Calculated properties

1. MnV2O4 (No. 227): HSE06+D3 (remark: D3 may have made this false) unit cell dimension a 8.433 Å; vs expt.: a = 8.522 Å (cubic spinel, 298 K)
2. anti-CdI2-type tantalum hemicarbide: vdW-DF3-opt2 unit cell dimension a 3.107 Å, length of lattice vector c 4.937 Å; vs expt.: a = 3.105, c = 4.944 Å (hcp)
3. BaAg2SnS4 (I222): BEEF-vdW unit cell dimension a 6.935 Å, unit-cell edge length b 7.464 Å, length of lattice vector c 8.285 Å; vs expt.: a = 6.885, b = 7.122, c = 8.136 Å (single crystal, single-crystal X-ray diffraction, on the paper's own axes)
4. stannite copper cadmium tin selenide (No. 121): PBE+D3 unit cell dimension a 5.834 Å, length of lattice vector c 11.426 Å; vs expt.: a = 5.825, c = 11.389 Å (295 K, powder XRD)
5. L21 Ru2MnGa: r2SCAN meta-GGA unit cell dimension a 5.969 Å; vs expt.: a = 5.992 Å (L21, 298 K)
6. D023 HfAl3 (I4/mmm): AM05 unit cell dimension a 3.967 Å, length of lattice vector c 17.024 Å; vs expt.: a = 3.989, c = 17.156 Å (ZrAl3 type)
7. osmium dioxide (No. 136): DFT-LDA unit cell dimension a 4.419 Å, length of lattice vector c 3.164 Å; vs expt.: a = 4.51, c = 3.19 Å (tetragonal)
8. BaCuTeF (P4/nmm): PBE0 unit cell dimension a 4.427 Å, length of lattice vector c 9.485 Å; vs expt.: a = 4.43, c = 9.371 Å (cell quoted from ICSD entry 245624)
9. TmAu2 (I4/mmm): r²SCAN+D3 unit cell dimension a 3.644 Å, length of lattice vector c 8.875 Å; vs expt.: a = 3.648, c = 8.9 Å (MoSi2 type)
10. PrLuSe3 (No. 63): OFR2 unit cell dimension a 3.997 Å, unit-cell edge length b 12.957 Å, length of lattice vector c 9.866 Å; vs expt.: a = 4.005, b = 12.996, c = 9.865 Å (single crystal, 193 K, single-crystal X-ray diffraction, on the paper's own axes)
11. orthorhombic europium(III) fluoride: PBE+D3 unit cell dimension a 6.660 Å, unit-cell edge length b 7.066 Å, length of lattice vector c 4.410 Å; vs expt.: a = 6.623, b = 7.018, c = 4.396 Å (293 K, X-ray diffraction, on the paper's own axes)
12. RbSc(SeO3)2 (No. 186): DFT (PBE) unit cell dimension a 5.673 Å, length of lattice vector c 12.808 Å; vs expt.: a = 5.593, c = 12.233 Å (298 K, diffraction)
13. KCu4AsS4 (P21): PBE0 unit cell dimension a 6.618 Å, unit-cell edge length b 6.465 Å, length of lattice vector c 9.626 Å, β 103.90 degrees
14. lanthanum copper oxyselenide (No. 129): DFT-LDA unit cell dimension a 3.979 Å, length of lattice vector c 8.536 Å; vs expt.: a = 4.067, c = 8.797 Å (powder, X-ray diffraction)
15. LaV2Al20 (No. 227): r²SCAN+D4 unit cell dimension a 14.437 Å; vs expt.: a = 14.623 Å (293 K, diffraction)
16. Li2ZnGe (No. 216): PBE+D3 unit cell dimension a 6.017 Å; vs expt.: a = 6.14 Å
17. Cr2N (P-31m): BLYP unit cell dimension a 4.852 Å, length of lattice vector c 4.535 Å; vs expt.: a = 4.795, c = 4.469 Å (hexagonal)
18. vanadyl molybdate (No. 85): vdW-DF-cx unit cell dimension a 6.578 Å, length of lattice vector c 4.311 Å; vs expt.: a = 6.608 Å
19. antiperovskite MgNi3C: PBE0 unit cell dimension a 3.774 Å; vs expt.: a = 3.806 Å (cubic antiperovskite, powder)
20. cobalt diphosphide (No. 14): HSEsol unit cell dimension a 5.458 Å, unit-cell edge length b 5.467 Å, length of lattice vector c 5.519 Å, β 115.60 degrees; vs expt.: a = 5.55, b = 5.54, c = 5.61 Å (powder, on the paper's own axes)
21. Ba2GdInSe5 (No. 36): B3LYP unit cell dimension a 4.357 Å, unit-cell edge length b 19.523 Å, length of lattice vector c 13.742 Å; vs expt.: a = 4.269, b = 18.79, c = 13.269 Å (153 K, diffraction, on the paper's own axes)
22. Au2HfAl (No. 225): DFT-LDA unit cell dimension a 6.488 Å; vs expt.: a = 6.55 Å (Cu2AlMn type, from two-phase alloy of this nominal composition, X-ray powder diffraction)
23. HoRh2 (No. 227): optB86b-vdW unit cell dimension a 7.457 Å; vs expt.: a = 7.426 Å (C15 Cu2Mg type)
24. rutile titanium dioxide: PBE+D3 unit cell dimension a 4.608 Å, length of lattice vector c 2.954 Å; vs expt.: a = 4.594, c = 2.962 Å (rutile)